Calculated properties

According to PET-MAD-S 1.6 (machine-learned potential), ordered Sc0.5Ga0.5N (R-3m) has a volume of 10 A^3/atom. At the PET-OMat-S (machine-learned potential) level, zinc blende aluminum arsenide shows a volume of 24 A^3/atom. In the lab, it shows a volume of 22.67 Å³/atom (diffraction). At the PBEsol level, HfO8Ti2V (P2) ((010)-plane biaxial strain: +1.6%) shows a volume of 11 A^3/atom. At the MACE-MPA-0 (machine-learned potential) level, ordered HgS0.5Se0.5 (P-4m2) shows a volume of 29 A^3/atom. According to r²SCAN, TiSiO4 (Imm2) has a volume of 21 A^3/atom. At the PET-OMat-S (machine-learned potential) level, N2ScTi (P4/mmm) (P4/mmm ordering, 67% unlike pairs) shows a volume of 10 A^3/atom. At the RPBE level, CdSiO3 (cadmium metasilicate) (R-3c) shows a volume of 10 A^3/atom. In experiments on CdSiO3 (P21/c), the volume is 12.62 Å³/atom (293 K, diffraction). At the PET-OMat-S (machine-learned potential) level, ordered Ga0.5Al0.5As0.5Sb0.5 (R3m) shows a volume of 27 A^3/atom.